DFT results

We ran r2SCAN on ordered Sc0.75Al0.25N (No. 65) and found that its a is 6.217 angstrom, its length of lattice vector b is 8.851 angstrom, its lattice parameter c is 3.117 angstrom, its crystal density is 4.219 g/cm^3 and its ⟨dNN⟩ is 2.178 angstrom.

We ran r2SCAN+D3(BJ) on Sb4Se4TeS (No. 10) and found that its a is 6.971 angstrom, its length of lattice vector b is 4.043 angstrom, its lattice parameter c is 10.01 angstrom, its crystal density is 5.811 g/cm^3, its ⟨dNN⟩ is 2.814 angstrom and its β (conventional cell) is 102.8 °.

When In2GaAlSb3As (P1) is calculated with r2SCAN, the a is 6.243 angstrom, the length of lattice vector b is 6.246 angstrom, the lattice parameter c is 7.598 angstrom, the crystal density is 5.262 g/cm^3, the ⟨dNN⟩ is 2.597 angstrom and the smallest first-neighbour distance of aluminum is 2.483 angstrom.

We ran r2SCAN on Nb2MoRu (No. 123) and found that its a is 4.511 angstrom, its lattice parameter c is 3.186 angstrom, its crystal density is 9.806 g/cm^3 and its ⟨dNN⟩ is 2.761 angstrom.

When Bi2VSbO8 (I-4) (at 10 GPa) is calculated with r2SCAN, the a is 5.154 angstrom, the lattice parameter c is 11.19 angstrom, the crystal density is 8.031 g/cm^3, the ⟨dNN⟩ is 1.888 angstrom, the smallest first-neighbour distance of bismuth is 2.325 angstrom and the maximum first-shell bond length around bismuth is 2.477 angstrom.

We ran rev-vdW-DF2 on ordered GeSe0.5Te0.5 (No. 160) ((0001) biaxial strain, ε = +1%) and found that its a is 4.025 angstrom, its lattice parameter c is 23.13 angstrom, its crystal density is 5.401 g/cm^3, its ⟨dNN⟩ is 2.730 angstrom, its smallest first-neighbour distance of tellurium is 2.805 angstrom and its maximum first-shell bond length around tellurium is 2.805 angstrom.

We ran r2SCAN on VAu (No. 11) and found that its a is 2.741 angstrom, its length of lattice vector b is 2.781 angstrom, its lattice parameter c is 8.151 angstrom, its crystal density is 13.27 g/cm^3, its ⟨dNN⟩ is 2.610 angstrom and its β (conventional cell) is 93.04 °.

When WCu4Al3 (No. 123) is calculated with r2SCAN, the a is 2.784 angstrom, the lattice parameter c is 13.42 angstrom, the crystal density is 8.286 g/cm^3 and the ⟨dNN⟩ is 2.557 angstrom.

When CuAg2C3N3S3 (No. 8) is calculated with r2SCAN, the a is 7.083 angstrom, the length of lattice vector b is 12.27 angstrom, the lattice parameter c is 6.064 angstrom, the crystal density is 3.058 g/cm^3, the ⟨dNN⟩ is 1.519 angstrom and the β (conventional cell) is 110.8 °.

When Ir6Zn3ZrAl2 (No. 71) ((100) biaxial strain, ε = +1.5%) is calculated with r2SCAN, the a is 4.266 angstrom, the length of lattice vector b is 6.203 angstrom, the lattice parameter c is 13.08 angstrom, the crystal density is 14.34 g/cm^3, the ⟨dNN⟩ is 2.614 angstrom and the smallest first-neighbour distance of zirconium is 2.708 angstrom.

We ran r2SCAN on ZrCu5 (F-43m) and found that its a is 6.825 angstrom, its crystal density is 8.546 g/cm^3 and its ⟨dNN⟩ is 2.541 angstrom. Experiment gives it a = 6.87 Å.

When BaTa2O6 (No. 162) ((11-20) biaxial strain, ε = -3%) is calculated with r2SCAN, the a is 5.267 angstrom, the lattice parameter c is 5.511 angstrom, the crystal density is 7.272 g/cm^3, the ⟨dNN⟩ is 2.052 angstrom, the smallest first-neighbour distance of tantalum is 1.974 angstrom and the maximum first-shell bond length around tantalum is 2.000 angstrom. In the lab, unstrained BaTa2O6 (hexagonal, P6/mmm) shows a density of 7.65 g/cm³ (experimental density).

When Al3AsSb2 (No. 119) is calculated with r2SCAN, the a is 4.256 angstrom, the lattice parameter c is 18.02 angstrom, the crystal density is 4.063 g/cm^3, the ⟨dNN⟩ is 2.584 angstrom, the smallest first-neighbour distance of antimony is 2.650 angstrom and the maximum first-shell bond length around antimony is 2.650 angstrom.

We ran r2SCAN on SrCa5P3At3 (No. 8) and found that its a is 7.575 angstrom, its length of lattice vector b is 13.12 angstrom, its lattice parameter c is 8.082 angstrom, its crystal density is 4.399 g/cm^3, its ⟨dNN⟩ is 3.015 angstrom and its β (conventional cell) is 108.2 °.

When RuPd5 (No. 189) is calculated with r2SCAN, the a is 4.747 angstrom, the lattice parameter c is 4.514 angstrom, the crystal density is 11.94 g/cm^3 and the ⟨dNN⟩ is 2.713 angstrom.

We ran r2SCAN on SrTaNO2 (Ima2) and found that its a is 5.714 angstrom, its length of lattice vector b is 5.743 angstrom, its lattice parameter c is 7.978 angstrom, its crystal density is 7.981 g/cm^3 and its ⟨dNN⟩ is 2.122 angstrom.